PBEsol run on TlGeF3, sheet finished: unit cell dimension a = 4.722 angstrom, lattice parameter b = 5.802 angstrom, thickness d from the bottommost to the topmost atom = 5.206 angstrom
r2SCAN run on Zr2W2C3 (R3m), P substituting for C (site 2 of 3), 1 in 12 finished: unit cell dimension a = 3.217 angstrom, lattice parameter c = 30.71 angstrom, avg. dopant–NN distance (6 neighbors) = 2.443 angstrom, relative change in mean atomic volume = 3.319 %
PBEsol run on HfO2, (100)-cut slab, about 12 Å thick finished: unit cell dimension a = 3.213 angstrom, lattice parameter b = 4.825 angstrom, mean nearest-neighbour (NN) spacing = 2.015 angstrom, thickness d from the bottommost to the topmost atom = 11.52 angstrom
PBEsol run on α′-Ag3In (Pm-3m) finished: unit cell dimension a = 4.135 angstrom, density = 10.30 g/cm3, mean nearest-neighbour (NN) spacing = 2.924 angstrom, separation of the closest pair of atoms = 2.924 angstrom; vs measured: a = 4.144 Å (diffraction)
PBEsol run on macedonite (PbTiO3), Hf substituting for Ti, 1 in 6 finished: unit cell dimension a = 3.920 angstrom, avg. dopant–NN distance (5 neighbors) = 2.034 angstrom, relative change in mean atomic volume = 1.451 %
PBEsol run on Zn6S4SeTe (P3m1), Bi substituting for Te, 1 in 4 finished: unit cell dimension a = 3.888 angstrom, lattice parameter c = 19.38 angstrom, avg. dopant–NN distance (4 neighbors) = 2.614 angstrom, relative change in mean atomic volume = -0.028 %
PBEsol run on cubic InAs (F-43m), Pb substituting for In, 6.25% Pb finished: unit cell dimension a = 6.120 angstrom, avg. dopant–NN distance (4 neighbors) = 2.774 angstrom, relative change in mean atomic volume = 1.415 %
LDA run on Nb2TeSSe2, atomically thin sheet finished: unit cell dimension a = 3.395 angstrom, mean nearest-neighbour (NN) spacing = 2.529 angstrom, thickness d from the bottommost to the topmost atom = 3.614 angstrom, mean nearest-neighbour (NN) distance of sulfur for a coordination number of 3 = 2.422 angstrom, mean nearest-neighbour (NN) distance of tellurium for a coordination number of 3 = 2.776 angstrom
PBEsol run on HfZr3CN3 (R3m) finished: unit cell dimension a = 3.232 angstrom, lattice parameter c = 31.68 angstrom
PBEsol run on Y2ScInN4 (R-3m), Ca substituting for Sc, 1 in 4 finished: unit cell dimension a = 3.375 angstrom, lattice parameter c = 32.28 angstrom, avg. dopant–NN distance (6 neighbors) = 2.423 angstrom, relative change in mean atomic volume = 1.596 %
PBEsol run on Rb2MoO4 (P-1) finished: unit cell dimension a = 6.220 angstrom, lattice parameter b = 7.099 angstrom, lattice parameter c = 7.819 angstrom
r2SCAN run on ZrWMo2Si4 (Pmm2), Ag substituting for W, 1 in 4 finished: unit cell dimension a = 3.216 angstrom, lattice parameter b = 7.539 angstrom, lattice parameter c = 5.184 angstrom, avg. dopant–NN distance (6 neighbors) = 2.583 angstrom, relative change in mean atomic volume = 0.235 %